First-principles data

Formula; Space group; System; expt.; Theory; Remark; Result
PdNi; R3̄m; +1% biaxial strain parallel to (0001); -; GGA-PBEsol; -; volume 13 A^3/atom
ordered Ba₀.₅Sr₀.₅NbO₃; P4/mmm; -; -; DFT-LDA; -; "single-crystal elastic constant C44 77.34 GPa; isotropic Poisson ratio (VRH) 0.284; polycrystalline longitudinal elastic wave velocity vl 7.296 km s⁻¹; shear sound speed (polycrystalline) 4.006 km s⁻¹; Debye temperature (elastic) 565.8 K"
cubic LaAlO₃; Pm3̄m; -; LaAlO3 (perovskite, R-3c): band gap = 5.6 eV; HSE; -; calculated minimum vertical band gap 5.027 eV
VSnS2Se2; P3m1; -; -; r2SCAN+D3(BJ); -; "density of states N(E) averaged over approximately EF ± 0.2 eV 0.324 states/eV per atom; near-EF spin polarization 75.89 %; largest atomic spin magnetic moment 1.387 μB"
Cu₃Zn₃OS₅; P3m1; under an applied pressure of 3 GPa; -; DFT-LDA; -; volume 15 A^3/atom
CuAlTe2; R-3m; -; -; rSCAN; -; "density of states N(E) averaged over approximately EF ± 0.2 eV 0.398 states/eV per atom; mean Fermi speed 5.730 10⁵ m/s"
Ag₂CdMnCl₆; R3; -; -; GGA-PBEsol; doubtful; reciprocal of the direction-averaged inverse hole effective mass 1.660 m_0
Sr₂Mn₂ZnSn₃; I4mm; -; -; r²SCAN; doubtful: it includes the strain energy of another functional's geometry; formation energy from the elements -0.2 eV/atom
simple cubic Sn; -; -; "Sn (I41/amd): shear modulus = 18 GPa, Poisson's ratio = 0.36; Sn (tetragonal, I41/amd): Young's modulus = 49.9 GPa"; PET-MAD-S 1.6 (machine-learned potential); -; "arithmetic mean of the Voigt and Reuss shear moduli 24.92 GPa; isotropic Young's modulus in the Voigt–Reuss–Hill (VRH) scheme 63.09 GPa; single-crystal elastic constant C11 106.6 GPa; single-crystal elastic constant C12 14.15 GPa; single-crystal elastic constant C44 16.05 GPa; isotropic Poisson ratio (VRH) 0.266"
AlBSb₂; -; isolated sheet; -; GGA-PBE; -; ionization potential 4.8 eV
ordered Hf₀.₅Zr₀.₅O₂; P2₁/c; -; -; HSE06@PBE; -; calculated band gap 5.6 eV
RuIrGeSi; P4mm; -0.5% biaxial strain parallel to (001); -; optB88-vdW; -; calculated band gap 0.0 eV
ordered Mg₀.₅Cd₀.₅In₂O₄; F4̄3m; -; -; MACE-MPA-0 (machine-learned potential); without LO-TO splitting; maximum zone-center phonon frequency (no LO-TO splitting) 592 1/cm
LiFeNbO₄; Imma; -; -; GGA-PBE; -; total magnetic moment per atom 0.6 μB per atom
ScZnAlO₄; R3m; -2.4% biaxial strain parallel to (0001); -; rigid-ion Morse (force field); -; "energy difference ΔE with respect to the unstrained lattice 12.39 meV/atom; average of the two in-plane principal stresses (tension taken as positive) -8.111 GPa"
Pt₂MnGa; Fm3̄m; -; -; SevenNet-0 (machine-learned potential); doubtful: the cell is unstable against strain in DFT; "single-crystal elastic constant C11 136.9 GPa; single-crystal elastic constant C12 194.9 GPa; single-crystal elastic constant C44 -47.70 GPa"
Cu2InGaO4; P-3m1; -2.4% biaxial strain in the (0001) plane; -; GGA-PBE; -; ε⊥ (normal to the (0001) plane) 1.206 %
TiGe; F4̄3m; -; -; GGA-PBE; -; volume 25 A^3/atom
TaMo₃S₅Se₃; Pm; +1.5% axial strain along [001] at fixed cross-section; -; GFN1-xTB (tight binding); -; "density of states N(E) averaged over approximately EF ± 0.4 eV 0.285 states/eV per atom; energy difference ΔE with respect to the unstrained lattice 1.044 meV/atom; σ_uniaxial (tensile > 0) 1.190 GPa"
Pb4Sn3Se7; R3m; -; -; MACE-MPA-0 (machine-learned potential); -; Debye temperature (elastic) 185.3 K
IrCo₃Si₈; Cmmm; -; -; WC; -; calculated band gap 0.0 eV
ZrSi5C6; P3m1; -; -; GFN1-xTB (tight binding); -; "reciprocal of the direction-averaged inverse hole effective mass 1.250 m_0; single-crystal elastic constant C11 347.4 GPa; single-crystal elastic constant C12 111.0 GPa; single-crystal elastic constant C13 81.37 GPa; single-crystal elastic constant C33 345.5 GPa"
ordered InGa₀.₅Al₀.₅O₃; Cm; -; -; GGA-PBEsol; -; electron effective mass m* 0.21 m_0
Ba₂FeTaO₆; P4/mmm; -; -; DFT-LDA; -; "single-crystal elastic constant C13 98.27 GPa; single-crystal elastic constant C33 146.8 GPa; single-crystal elastic constant C44 110.0 GPa; largest atomic spin magnetic moment 2.728 μB"